DFT results

| formula | expt. | functional | volume [Å³/atom] |
|---|---|---|---|
| C15 Pt2Tm | volume 17.97 Å³/atom (diffraction) | DFT-r2SCAN | 18 |
| AuCu3-type Pd3La | volume 18.85 Å³/atom (diffraction) | PET-OMATPES (a learned potential that was trained on r²SCAN), at its own relaxed structure and not DFT's | 19 |